Calculated properties

Within HSE06, hexagonal ZnPbTi4N2 (#187) is found to have a mean atomic volume of 13.9 Å³/atom.
Within N12, monoclinic C16H24Cl4CuN2 (#5) is found to have a net magnetic moment μ of 0.02 μB per atom.
tetragonal Y3CoZn2 (#123) was studied in LDA, where its DOS spin polarization near E_F equals -7.58 % and its largest atomic spin magnetic moment equals 0.260 μB.
monoclinic AgCd2GaSe4 (#8) (ε_biax = +2% in the (010) plane) was studied in BLYP, where its elastic strain energy equals 4.519 meV per atom and its average in-plane stress (σ_xx + σ_yy)/2 (tensile > 0) equals 1.200 GPa.
Within LAK, IrP (Pnma) is found to have a calculated band-gap energy of 0.00 eV.
Within HSE06, trigonal Tl6OSe2 (#164) is found to have a mean atomic volume of 29.0 Å³/atom.
tetragonal CrAl4 (#87) was studied in LDA, where its net magnetic moment μ equals 0.06 μB per atom.
Within r²SCAN, tetragonal W3Ru2Ni (#123) is found to have a DOS within ~0.2 eV of E_F of 0.879 states/eV per atom.
Within PBEsol, orthorhombic MgGaB4 (#71) is found to have a calculated band-gap energy of 0.00 eV.
Within SevenNet-l3i5 (machine-learned potential), tetragonal LiSr2AgO4 (#123) is found to have a Voigt–Reuss–Hill shear modulus of 40.38 GPa, a Young's modulus (Voigt–Reuss–Hill average) of 102.6 GPa, an elastic constant C11 of 190.9 GPa, an elastic constant C12 of 40.36 GPa, an elastic constant C13 of 19.50 GPa and an elastic constant C33 of 142.1 GPa.
Within r²SCAN, CuHg2GaSe3S (P1) is found to have a theoretical density of 6.790 g/cm³ and an average distance from each atom to its closest neighbor of 2.413 Å.
beta-W (under uniaxial strain of -1% in the [110] direction) was studied in MS1, where its mean atomic volume equals 15.9 Å³/atom. Experiment gives unstrained W (Pm-3n) a volume of 16.42 Å³/atom (diffraction).